* Bi$_{4}$SiGeO$_{10}$ [Cm, monoclinic]: HSE06 calculated band gap E$_{g}$ 3.9 eV
* MnFe$_{2}$Al$_{3}$ [P4/mmm, tetragonal]: PBEsol calculated band gap E$_{g}$ 0.0 eV
* LaIrPtSi$_{2}$ [P4/nmm, tetragonal], (100)-oriented surface, slab thickness = 6.3 Å: N12-SX calculated band gap E$_{g}$ 0.0 eV
* Fe$_{4}$Pt$_{5}$Ni [P4/mmm, tetragonal]: PBEsol calculated band gap E$_{g}$ 0.0 eV
* KMoPO$_{5}$Cl [P4/nmm, tetragonal], (100)-oriented surface, slab thickness = 6.4 Å: HISS calculated band gap E$_{g}$ 4.2 eV
* CrFeCoGa [F$\bar{4}$3m, cubic]: HISS calculated band gap E$_{g}$ 0.0 eV
* VCoGe [Pnma, orthorhombic], (010)-oriented surface, slab thickness = 3.6 Å: r²SCAN+rVV10 calculated band gap E$_{g}$ 0.0 eV
* KBr$_{3}$ [P$\bar{1}$, triclinic], (001)-oriented surface, slab thickness = 14.0 Å: PBEsol calculated band gap E$_{g}$ 1.9 eV
* alpha-GaTe, 2D form, 2L: r²SCAN+D3(BJ) calculated band gap E$_{g}$ 1.7 eV; vs experimental value: GaTe (C2/m): band gap 1.67 eV (nanostructure, 4 layers, room-temperature photoluminescence peak)
* Ca$_{2}$YAg [P4mm, tetragonal], (110)-oriented surface, slab thickness = 5.2 Å: r²SCAN+SOC calculated band gap E$_{g}$ 0.0 eV
* PdAgSn$_{2}$, slab cut parallel to the (11$\bar{2}$0) plane, ≈10 Å thick, Sn → Bi substitution at the outermost Sn sites: HSE06 calculated band gap E$_{g}$ 0.0 eV
* Cd$_{3}$Zn$_{2}$S$_{5}$, slab cut parallel to the (100) plane, slab thickness ca. 8 Å, Miller indices {110} in the underlying cubic lattice, Te substitution at the outermost S positions: HSE06 calculated band gap E$_{g}$ 2.0 eV
* Mg$_{4}$SiGeO$_{8}$ [F$\bar{4}$3m, cubic]: HSE06 calculated band gap E$_{g}$ 6.0 eV
* Hf2NiC [Cmcm], (110) surface, 16.4 Å film: HSE06 calculated band gap E$_{g}$ 0.0 eV
* Ti$_{4}$Nb$_{4}$Ir [I4/mmm, tetragonal], (110)-oriented surface, slab thickness = 13.6 Å: r²SCAN+SOC calculated band gap E$_{g}$ 0.0 eV
* vacancy-ordered double perovskite K$_{2}$TiCl$_{6}$, (111)-oriented surface, slab thickness = 22.5 Å: HSE06 calculated band gap E$_{g}$ 3.6 eV
* Be$_{2}$Sn$_{2}$P$_{3}$Bi [P1, triclinic]: HSE06 calculated band gap E$_{g}$ 0.7 eV
* KCuFCl$_{2}$ [I4/mcm, tetragonal], (100)-oriented surface, slab thickness = 7.0 Å: LDA calculated band gap E$_{g}$ 0.0 eV
* Al2Te2S3 [C2/m]: v2-sregTM calculated band gap E$_{g}$ 0.9 eV
* Sr2Ni3 [Cmce], (110) surface, 4.5 Å film: r2SCAN calculated band gap E$_{g}$ 0.0 eV
* Ge$_{4}$Sn$_{4}$SeS$_{3}$Te$_{4}$ [Pm, monoclinic]: HSE06 calculated band gap E$_{g}$ 0.4 eV
* BiAlTe$_{3}$ [P2$_{1}$/m, monoclinic]: HISS+SOC calculated band gap E$_{g}$ 0.2 eV
* TiAg2 [P6/mmm], (10-11) surface, 4.5 Å film: HSE06 calculated band gap E$_{g}$ 0.0 eV
* CdSiN$_{2}$ [Pna2$_{1}$, orthorhombic], (010)-oriented surface, slab thickness = 6.7 Å: HISS calculated band gap E$_{g}$ 3.2 eV
* Fe$_{10}$CoPd [C2/m, monoclinic]: HSE12s calculated band gap E$_{g}$ 0.0 eV
* LaScCu4 (10-10) surface [P6/mmm], film thickness 3.7 Å: HISS calculated band gap E$_{g}$ 0.0 eV
* Ti4CuZn [P4/mmm], (110) surface, 6.2 Å film: r2SCAN calculated band gap E$_{g}$ 0.0 eV
* Pd$_{3}$AgHg$_{3}$ [C2/m, monoclinic]: PBEsol calculated band gap E$_{g}$ 0.0 eV
* Tl$_{2}$HgBr$_{4}$ [C2/m, monoclinic], (001)-oriented surface, slab thickness = 14.8 Å: HSE06 calculated band gap E$_{g}$ 3.2 eV
* Y6CSe3S2 [C2/m], (100) surface, 9.5 Å film: LDA calculated band gap E$_{g}$ 0.0 eV
* Mg4Ag5Zn, (110) film, about 9 Å thick, with Al for the outermost Mg: optB88-vdW calculated band gap E$_{g}$ 0.0 eV
* Sc$_{4}$InGaN$_{2}$ [P$\bar{6}$m2, hexagonal], (11$\bar{2}$0)-oriented surface, slab thickness = 6.4 Å: PBEsol calculated band gap E$_{g}$ 0.0 eV